First-principles data

Measurements on SiS2 (Ibam) find a volume of 24.65 Å³/atom (diffraction). We ran r²SCAN on orthorhombic SiS2 (space group Ibam) and found that its V/N is 26.5 Å³/atom.

When olivine-type Mg2GeSe4 is calculated with revTPSS, the V/N is 24.1 Å³/atom.

Experiment gives RbOs2O6 (Fd-3m) a volume of 14.37 Å³/atom (300 K, diffraction). We ran RPBE on RbOs2O6 (space group Fd-3m) and found that its V/N is 15.1 Å³/atom.

In experiments on SnNb2O6 (C2/c), the volume is 12.87 Å³/atom (diffraction). We ran r2SCAN+rVV10 on foordite tin niobate and found that its V/N is 12.8 Å³/atom.